DFT results

[DFT (LDA)] B2TaNbO8 [I-4m2], +1% uniaxial strain along [110]: average volume per atom = 8.7 A^3/atom
[RPBE] epsilon-cobalt monosilicide, at a pressure of 4 GPa: average volume per atom = 10.9 A^3/atom
[DFT (LDA)] NaScF4 (sodium scandium tetrafluoride) [R-3m]: average volume per atom = 11.3 A^3/atom [measured: NaScF4 (P31): volume 12.50 Å³/atom (293 K, diffraction)]
[DFT (LDA)] PCl3 (phosphorus trichloride) [P63]: average volume per atom = 22.6 A^3/atom
[MACE-MPA-0 (machine-learned potential)] ZrTiNbN3 [Imm2]: average volume per atom = 11.0 A^3/atom
[DFT-PBEsol] Ba2SmPaO6 [Fm-3m]: average volume per atom = 17.2 A^3/atom
[PET-OMAD-S (machine-learned potential)] ordered GaP0.5As0.5 [P3m1]: average volume per atom = 21.4 A^3/atom
[Stillinger-Weber (force field)] Hg4S2SeTe [P1], Cm order with 54% unlike pairs: average volume per atom = 27.8 A^3/atom
[MACE-MPA-0 (machine-learned potential)] PdSi [P213]: average volume per atom = 14.2 A^3/atom [measured: PdSi (Pnma): volume 14.51 Å³/atom (diffraction)]
[LAK] CoCuAl [F-43m]: average volume per atom = 14.3 A^3/atom
[CHGNet 0.3.0 (machine-learned potential)] Tl2BiSbSe4 [C2/m], +1% isotropic strain within the (010) plane: average volume per atom = 30.5 A^3/atom
[DFT-PBE] In2Ga2P3Sb [Cm]: average volume per atom = 25.9 A^3/atom